r2SCAN meta-GGA run on FeRu3Si6 (Pbcn) finished: volume = 13.2 Å³/atom
r2SCAN meta-GGA run on vanadyl arsenate (VO(AsO₄)) (#5) finished: volume = 12.2 Å³/atom [observed: VO(AsO4) (P21/c): volume 11.92 Å³/atom (298 K, diffraction)]
HSE06+D3 run on SrCaIn4Sb2As2 (P21/m) finished: volume = 28.7 Å³/atom
r2SCAN meta-GGA run on Ra₄SnBi (#107) finished: volume = 50.1 Å³/atom
r2SCAN meta-GGA run on VMnCo₄Ge₂ (#38) finished: volume = 11.8 Å³/atom
r2SCAN meta-GGA run on InMo₃Se₆ (#38) finished: volume = 25.7 Å³/atom
r²SCAN+rVV10 run on Ba2AgBi (Fm-3m) finished: volume = 36.3 Å³/atom
r2SCAN meta-GGA run on LiPdBi (#194) finished: volume = 19.4 Å³/atom